DFT results

According to r2SCAN, B2 LiHg has an energy of formation of -0.4 eV per atom. In experiments on it, the formation enthalpy is -87 kJ/mol, or -0.451 eV/atom (291 K, thermochemical data quoted from Bichowsky and Rossini).
At the r2SCAN level, the (211) facet of ScMo₂O₆ (P4₂/mnm) shows a surface energy of 1.1 J/m².
According to r2SCAN, the (210) facet of B2 RhGa (Pm3̄m) has a work function of 4.6 eV.
At the Boltzmann transport with scattering in proportion to the density of states (r²SCAN's bands fitted to HSE06's, with spin-orbit coupling) level, thorium oxytelluride (P4/nmm) (temperature: 600, bands: hse06, doping: 20) shows a Seebeck coefficient with 10²⁰ electrons per cm³ at 600 K, with scattering in proportion to the density of states of -75 μV/K and a Seebeck coefficient with 10²⁰ holes per cm³ at 600 K, with scattering in proportion to the density of states of 29 μV/K.